Calculated properties

compound, symmetry, system, theory, remark, result, experiment
GaBN2, "P3m1, no. 156", "neutral B-on-Ga antisite defect (B_Ga), 36-atom cell", TPSS, -, computed widest gap near the Fermi level 3.374 eV; computed gap between filled and empty levels 3.374 eV, -
Sn2ZrTiO6, "R3m, no. 160", -, PBE0, -, computed widest gap near the Fermi level 3.941 eV; computed gap between filled and empty levels 3.941 eV, -
nickel oxide, "R-3m, no. 166", under -3% of biaxial strain in the (0001) plane, PBEsol0, -, computed widest gap near the Fermi level 5.049 eV; computed gap between filled and empty levels 5.049 eV; largest spin moment on one atom 1.639 μB, "unstrained NiO (NaCl type, rhombohedrally distorted, R-3m): ordered moment = 1.8 μB (for Ni); unstrained NiO (R-3m): band gap = 4.0 eV (powder, O K-edge x-ray emission and absorption)"
SnGe3Si2N8, "Pm, no. 6", -, HSE03, -, computed widest gap near the Fermi level 3.450 eV; computed gap between filled and empty levels 3.450 eV, -
boron nitride, "Fmm2, no. 42", "neutral H interstitial (H_i), under +0.75% of biaxial strain in the (010) plane, 24-atom cell", B3LYP, "doubtful: the moment doesn't fit the electron count, so bands are partly filled on this k-mesh", computed widest gap near the Fermi level 4.030 eV; computed gap between filled and empty levels 0.000 eV; net spin moment of the cell 0.750 μB; largest spin moment on one atom 0.033 μB, "undoped BN (hexagonal, P63/mmc): band gap = 6.4 eV (approximate)"
Ga5P2As3, "Cm, no. 8", -, PBE0@PBE, -, computed widest gap near the Fermi level 2.426 eV; computed gap between filled and empty levels 2.426 eV, "GaAs0.6P0.4 (alloy, F-43m): band gap = 1.91 eV (300 K)"
W3MoSe4Te4, P3m1, -, PBE+D3(BJ), -, computed widest gap near the Fermi level 0.248 eV; computed gap between filled and empty levels 0.248 eV, -
InGaAlAs3, Pmm2, "Cd substituting for In, 1 in 4", HSEsol, -, computed widest gap near the Fermi level 0.858 eV; computed gap between filled and empty levels 0.000 eV, -